Computed values

AgHfZnZr in P4mm (lattice parameters set to HfZrAuAg values) was studied in DFT (r2SCAN), where its resistivity at 300 K equals 25.5 μΩ cm.
InNi6Ti in P4/mmm (lattice parameters set to VNi6In values) was studied in DFT (r2SCAN), where its mean distance to the nearest neighbour equals 2.504 Å and its mean distance from the Ti site to its 12 nearest neighbours equals 2.510 Å.
MoNbW8 in P-1 (-1.5% biaxial strain parallel to (001)) was studied in DFT (r2SCAN), where its energy relative to the unstrained cell equals 11.50 meV/atom and its mean in-plane stress, positive in tension equals -7.939 GPa.
Ca4Zn2NiRu3 in Cm was studied in DFT (PBEsol), where its volume equals 19.7 Å³ per atom.
AlMgPtRu in F-43m was studied in rVV10, where its density of states within about 0.2 eV of the Fermi level equals 0.341 states/eV per atom and its mean Fermi velocity equals 7.282 10⁵ m/s.
Measurements on unstrained HfO3Sr (cubic perovskite, Pm-3m) find a band gap of 6.1 eV. HfO3Sr in R-3 (+2% (0001) biaxial strain, out-of-plane dimension fixed) was studied in hybrid DFT (HSE06), where its computed band gap equals 5.96 eV.
In the lab, F6NiPb (R-3) shows a volume of 13.71 Å³/atom (diffraction). F6NiPb in R-3 was studied in PET-OMat-S (machine-learned potential), where its volume equals 14.6 Å³ per atom.
Within DFT (PBEsol), Au2SrZn2Zr in P-3m1 is found to have a density of states within about 0.2 eV of the Fermi level of 0.642 states/eV per atom, a shear modulus (Hill average) of 25.93 GPa, a Young's modulus (Hill average) of 69.71 GPa, an elastic constant C11 of 158.0 GPa, an elastic constant C12 of 88.53 GPa and an elastic constant C13 of 33.89 GPa.
ordered Mg0.4Cd0.6S in Imm2 (+2% (100) biaxial strain, out-of-plane dimension fixed) was studied in HISS, where its computed band gap equals 3.03 eV.
L12 NiPt3 was studied in SCAN (remark: doubtful), where its net magnetic moment equals 0.45 μB per atom.
Within hybrid DFT (HSE06), LiNbO6Sc2 in R3 (+1.5% biaxial strain parallel to (0001)) is found to have a lattice constant a of 5.350 Å, a lattice constant c of 14.29 Å, a density of 4.019 g/cm³, a mean distance to the nearest neighbour of 1.997 Å, a shortest distance from O to its first shell of neighbours of 1.909 Å and a longest distance from O to its first shell of neighbours of 2.221 Å.
When FLaSe (P4/nmm) is measured, the band gap is 2.3 eV (powder, diffuse reflectance). Within B3PW91, tetragonal FLaSe is found to have a computed smallest direct gap of 2.423 eV.